Calculated properties

LaRh2NiB (#123) by r²SCAN → electron-phonon resistivity at 300 K 17.2 μΩ·cm
PtIr3 (#65) by r²SCAN → electron-phonon resistivity at 300 K 8.1 μΩ·cm
Mg2YPd3 (#123) by r²SCAN → electron-phonon resistivity at 300 K 9.5 μΩ·cm
Hf2Ge (#140), uniaxial [100] strain of +4.5%, laterally clamped by GGA-PBEsol → electron-phonon resistivity at 300 K 27.7 μΩ·cm; vs experimental value: unstrained Hf2Ge (I4/mcm): resistivity 40 μΩ cm (polycrystal, 293 K, four-probe)